According to DFT-r2SCAN, zincblende AlN (-3% uniaxial strain along [110]) has a lowest zone-centre optic mode frequency (negative when imaginary) of 664.3 1/cm, a mean clamped-ion dielectric constant of 4.239 and a static refractive index n(0) averaged over directions of 2.059. Experiment gives unstrained AlN (P63mc) a refractive index of 2.15 (infrared). Experiment gives unstrained AlN (zinc blende, F-43m) an electronic permittivity of 4.2.
According to MACE-MPA-0 (machine-learned potential), Na₂CsNbO₄ (I-42m) has an E_f of -2.27 eV/atom.
According to DFT-HSE06, Cs2Sn2Br5Cl (Pmc21) has a calculated bandgap of 3.25 eV.
According to r2SCAN+SOC, SrAuZn₃ (I4mm) has a mean atomic volume of 20.5 Å³/atom.
At the SCAN+rVV10 level, TiGeO₄ (I-4m2) shows a calculated bandgap of 2.87 eV.
According to DFT-HSE06, Fe₃GaSi₂ (P6/mmm) (-0.8% biaxial strain in the (0001) plane) has a magnetic moment of 0.00 μ_B/atom.
According to MS-B86bl, C15 NbCr₂ (Fd-3m) (+0.8% uniaxial strain along [001]) has a mean atomic volume of 13.6 Å³/atom. Experiment gives unstrained NbCr2 (Fd-3m) a volume of 14.13 Å³/atom (diffraction).
According to DFT-PBEsol, Ti₂CAs (P6₃/mmc) has a calculated bandgap of 0.00 eV.